wurtzite-derived Mg2PN3 was studied in PET-MAD-S 1.6+D3(BJ) (machine-learned potential), where its κl,avg (300 K) equals 26.95 W/(m K) and its mean κ_lat of the monoisotopic crystal at T = 300 K equals 27.72 W/(m K).

ScInAl2N4 (R-3m) was studied in PBEsol (remark: doubtful: the k-mesh, or the interpolation on it, may be too coarse), where its κl,avg (300 K) equals 11.24 W/(m K), its κL,c(300 K) equals 6.989 W/(m K) and its mean κ_lat of the monoisotopic crystal at T = 300 K equals 11.25 W/(m K).

Within r2SCAN, NaRhO2 (Fd-3m) is found to have a κl,avg (300 K) of 26.89 W/(m K) and a mean κ_lat of the monoisotopic crystal at T = 300 K of 26.90 W/(m K).

Within PET-OMAD-S (machine-learned potential), HfO2 (Pca21) (ε_biax = -1% in the (001) plane) is found to have a κl,avg (300 K) of 11.87 W/(m K) and a mean κ_lat of the monoisotopic crystal at T = 300 K of 11.91 W/(m K). Experiment gives unstrained HfO2 (monoclinic, P21/c) a thermal conductivity of 1.14 W/(m K).

ordered MgSe0.75S0.25 (P63mc) was studied in r2SCAN, where its κl,avg (300 K) equals 13.56 W/(m K), its basal-plane (⊥ c) lattice thermal conductivity at T = 300 K equals 12.73 W/(m K), its κL,c(300 K) equals 15.21 W/(m K) and its mean κ_lat of the monoisotopic crystal at T = 300 K equals 14.31 W/(m K).

ScGaAlN3 (P3m1) (+0.5% uniaxial deformation along [1-100]) was studied in PET-OMat-S (machine-learned potential), where its κl,avg (300 K) equals 6.426 W/(m K), its basal-plane (⊥ c) lattice thermal conductivity at T = 300 K equals 7.046 W/(m K), its κL,c(300 K) equals 5.187 W/(m K) and its mean κ_lat of the monoisotopic crystal at T = 300 K equals 6.439 W/(m K).

CdHgZn2Se4 (P-42m) was studied in r2SCAN (remark: doubtful), where its κl,avg (300 K) equals 2.301 W/(m K), its basal-plane (⊥ c) lattice thermal conductivity at T = 300 K equals 2.505 W/(m K), its κL,c(300 K) equals 1.892 W/(m K) and its mean κ_lat of the monoisotopic crystal at T = 300 K equals 2.329 W/(m K).

1T-HfSe2 (P-3m1) ([1-100], [11-20] shear strain component = +3.6%) was studied in PET-MAD-S 1.6+D3(BJ) (machine-learned potential), where its κl,avg (300 K) equals 6.046 W/(m K), its basal-plane (⊥ c) lattice thermal conductivity at T = 300 K equals 8.242 W/(m K), its κL,c(300 K) equals 1.653 W/(m K) and its mean κ_lat of the monoisotopic crystal at T = 300 K equals 6.096 W/(m K).

Within PET-OMat-S (machine-learned potential), zinc-blende AlAs (F-43m) (ε_biax = +1.5% in the (110) plane) is found to have a κl,avg (300 K) of 72.40 W/(m K) and a mean κ_lat of the monoisotopic crystal at T = 300 K of 72.40 W/(m K). In the lab, unstrained AlAs (zincblende, F-43m) shows a thermal conductivity of 91 W/(m K) (298 K).

Within PET-OMat-S (machine-learned potential), KZnP (P63/mmc) is found to have a κl,avg (300 K) of 5.051 W/(m K), a basal-plane (⊥ c) lattice thermal conductivity at T = 300 K of 6.532 W/(m K), a κL,c(300 K) of 2.090 W/(m K) and a mean κ_lat of the monoisotopic crystal at T = 300 K of 5.220 W/(m K).

ordered Mg0.75Zn0.25O (Pmm2) (ε_biax = -1.5% in the (001) plane) was studied in r2SCAN, where its κl,avg (300 K) equals 31.93 W/(m K) and its mean κ_lat of the monoisotopic crystal at T = 300 K equals 33.13 W/(m K).

BaSe3 (P-421m) (+3.6% uniaxial deformation along [100]) was studied in PET-MAD-S 1.6 (machine-learned potential), where its κl,avg (300 K) equals 0.776 W/(m K), its basal-plane (⊥ c) lattice thermal conductivity at T = 300 K equals 0.776 W/(m K), its κL,c(300 K) equals 0.775 W/(m K) and its mean κ_lat of the monoisotopic crystal at T = 300 K equals 0.778 W/(m K). Measurements on unstrained BaSe3 (P-421m) find a thermal conductivity of 1.07 W/(m K) (polycrystal, 295 K, total thermal conductivity of a semiconductor).

Within PET-OMAD-S (machine-learned potential), MoN2 (P63/mmc) (-1.2% uniaxial deformation along [11-20]) is found to have a κl,avg (300 K) of 100.2 W/(m K), a basal-plane (⊥ c) lattice thermal conductivity at T = 300 K of 93.61 W/(m K), a κL,c(300 K) of 113.4 W/(m K) and a mean κ_lat of the monoisotopic crystal at T = 300 K of 138.8 W/(m K).

delafossite CuAlO2 (R-3m) (-2% uniaxial strain along [0001]) was studied in PET-OMat-S (machine-learned potential), where its κl,avg (300 K) equals 45.56 W/(m K), its basal-plane (⊥ c) lattice thermal conductivity at T = 300 K equals 39.96 W/(m K), its κL,c(300 K) equals 56.76 W/(m K) and its mean κ_lat of the monoisotopic crystal at T = 300 K equals 46.20 W/(m K). When unstrained CuAlO2 (delafossite, R-3m) is measured, the thermal conductivity is 3.5 W/(m K) (298 K).

Within PET-OMat-S+D3(BJ) (machine-learned potential), 3R-WS2 (R3m) (+0.5% uniaxial strain along [11-20]) is found to have a κl,avg (300 K) of 123.3 W/(m K), a basal-plane (⊥ c) lattice thermal conductivity at T = 300 K of 183.6 W/(m K), a κL,c(300 K) of 2.607 W/(m K) and a mean κ_lat of the monoisotopic crystal at T = 300 K of 165.8 W/(m K). As measured, unstrained WS2 (P63/mmc) has a thermal conductivity of 53 W/(m K) (bilayer), a thermal conductivity of 124 W/(m K) (in the basal plane, 295 K) and a thermal conductivity of 2.9 W/(m K) (along c, 295 K, frequency-domain thermoreflectance).

KLi6BiO6 (R-3m) was studied in r2SCAN, where its κl,avg (300 K) equals 7.189 W/(m K), its basal-plane (⊥ c) lattice thermal conductivity at T = 300 K equals 7.326 W/(m K), its κL,c(300 K) equals 6.916 W/(m K) and its mean κ_lat of the monoisotopic crystal at T = 300 K equals 7.282 W/(m K).

2H-WTe2 was studied in r2SCAN+rVV10, where its κl,avg (300 K) equals 18.22 W/(m K), its basal-plane (⊥ c) lattice thermal conductivity at T = 300 K equals 26.17 W/(m K) and its mean κ_lat of the monoisotopic crystal at T = 300 K equals 18.80 W/(m K).

Within r2SCAN, cubic AlP is found to have a κl,avg (300 K) of 107.1 W/(m K) and a mean κ_lat of the monoisotopic crystal at T = 300 K of 107.1 W/(m K). As measured, AlP (F-43m) has a thermal conductivity of 0.9 W/(cm K) (zincblende).

CdZn2O3 (Imm2) was studied in PBEsol (remark: doubtful: differences from other cells or methods may come from unequal k-meshes, smearings or other settings), where its κl,avg (300 K) equals 16.03 W/(m K) and its mean κ_lat of the monoisotopic crystal at T = 300 K equals 16.84 W/(m K).

Zr3N2O3 (Cmcm) was studied in PET-OMAD-S (machine-learned potential), where its κl,avg (300 K) equals 13.54 W/(m K) and its mean κ_lat of the monoisotopic crystal at T = 300 K equals 13.68 W/(m K).

Within PET-OMAD-S (machine-learned potential), CaCd2Sb2 (P-3m1) (at 2 GPa) (remark: doubtful) is found to have a κl,avg (300 K) of 1.761 W/(m K), a basal-plane (⊥ c) lattice thermal conductivity at T = 300 K of 1.866 W/(m K), a κL,c(300 K) of 1.550 W/(m K) and a mean κ_lat of the monoisotopic crystal at T = 300 K of 1.767 W/(m K). As measured, CaCd2Sb2 (P-3m1) at ambient pressure has a thermal conductivity of 1.06 W/(m K) (295 K, less the electrons' part, measured total less a negligible Wiedemann-Franz part).

Within r2SCAN, LiAgS (Cmme) is found to have a κl,avg (300 K) of 2.614 W/(m K) and a mean κ_lat of the monoisotopic crystal at T = 300 K of 2.660 W/(m K).

Within PBEsol, Li2O (P42/mnm) (ε_biax = +3% in the (001) plane) (remark: doubtful) is found to have a κl,avg (300 K) of 17.55 W/(m K), a basal-plane (⊥ c) lattice thermal conductivity at T = 300 K of 13.37 W/(m K) and a mean κ_lat of the monoisotopic crystal at T = 300 K of 18.16 W/(m K).

Within PET-OMAD-S (machine-learned potential), In2GaBP4 (Pmm2) is found to have a κl,avg (300 K) of 18.13 W/(m K) and a mean κ_lat of the monoisotopic crystal at T = 300 K of 18.37 W/(m K).

Within r2SCAN, Al4PN3 (P-43m) (remark: doubtful) is found to have a κl,avg (300 K) of 69.62 W/(m K) and a mean κ_lat of the monoisotopic crystal at T = 300 K of 69.64 W/(m K).

Within PET-MAD-S 1.6 (machine-learned potential), zinc-blende CdO is found to have a κl,avg (300 K) of 14.29 W/(m K) and a mean κ_lat of the monoisotopic crystal at T = 300 K of 14.78 W/(m K).

Ga6PAs5 (P-4m2) was studied in PET-MAD-S 1.6 (machine-learned potential), where its κl,avg (300 K) equals 28.37 W/(m K), its basal-plane (⊥ c) lattice thermal conductivity at T = 300 K equals 31.23 W/(m K), its κL,c(300 K) equals 22.64 W/(m K) and its mean κ_lat of the monoisotopic crystal at T = 300 K equals 28.91 W/(m K).

Within PET-OMAD-S (machine-learned potential), B2NP (P-4m2) (under 2 GPa) is found to have a κl,avg (300 K) of 97.48 W/(m K), a basal-plane (⊥ c) lattice thermal conductivity at T = 300 K of 100.0 W/(m K), a κL,c(300 K) of 92.38 W/(m K) and a mean κ_lat of the monoisotopic crystal at T = 300 K of 103.8 W/(m K).

ordered In0.75Al0.25P (Amm2) was studied in PET-OMat-S+D3(BJ) (machine-learned potential), where its κl,avg (300 K) equals 28.06 W/(m K) and its mean κ_lat of the monoisotopic crystal at T = 300 K equals 28.18 W/(m K).

Within PET-OMAD-S+D3(BJ) (machine-learned potential), stishovite (SiO2) (P42/mnm) (-2% uniaxial strain along [100]) is found to have a κl,avg (300 K) of 100.1 W/(m K), a basal-plane (⊥ c) lattice thermal conductivity at T = 300 K of 84.01 W/(m K), a κL,c(300 K) of 132.3 W/(m K) and a mean κ_lat of the monoisotopic crystal at T = 300 K of 102.7 W/(m K). In experiments on unstrained SiO2 (P42/mnm), the thermal conductivity is 80 W/(m K) (single crystal, 295 K, time-domain thermoreflectance).

zircon-type ScVO4 (I41/amd) was studied in r2SCAN, where its κl,avg (300 K) equals 4.325 W/(m K), its basal-plane (⊥ c) lattice thermal conductivity at T = 300 K equals 4.433 W/(m K), its κL,c(300 K) equals 4.109 W/(m K) and its mean κ_lat of the monoisotopic crystal at T = 300 K equals 4.329 W/(m K).

Within PET-MAD-S 1.6 (machine-learned potential), BeZnSeTe (Pmm2) (+3.6% uniaxial strain along [001]) is found to have a κl,avg (300 K) of 17.77 W/(m K) and a mean κ_lat of the monoisotopic crystal at T = 300 K of 19.23 W/(m K).